Computed values

r2SCAN predicts that ZrTaVSi$_6$ (P2) has a lattice parameter a of 4.749 Å, a b-axis lattice constant of 6.580 Å, a cell length c of 4.796 Å, a theoretical density of 6.246 g/cm3, an average nearest-neighbor distance ⟨d$_{NN}$⟩ of 2.540 Å and a conventional unit-cell parameter β of 119.3 degrees.
LDA+U gives MnOF (Pnma) (-1.5% biaxial strain in the (100) plane) a total magnetic moment per atom of 1.33 μ_B/atom.
PBEsol predicts that InGaSb$_2$ (P3m1) has an average volume per atom of 31.6 Å³/atom.
PBEsol predicts that an ultrathin sheet of NbOSe (remark: doubtful) has a workfunction of 5.34 eV.
LDA gives delta-MoN (P63mc) (+2.25% biaxial strain in the (0001) plane) a perpendicular strain ε$_⊥$ along the (0001) normal of -1.424 %.
PET-OMat-S (machine-learned potential) predicts that HfZr$_3$C$_4$ (Pm-3m) (under biaxial strain of +1.2% in the (110) plane) has an average volume per atom of 13.1 Å³/atom.
r2SCAN gives cinnabar mercury telluride (remark: without LO-TO splitting) a maximum zone-center phonon frequency (no LO-TO splitting) of 177 cm⁻¹. Measurements on HgTe (zinc blende, F-43m) find a highest zone-centre phonon of 116 cm⁻¹ (film, 1.5 K, resonant Raman scattering).
MACE-MPA-0 (machine-learned potential) predicts that K2ScTa2O8 (P4/mmm) has an E$_{form}$ of -2.50 eV atom⁻¹.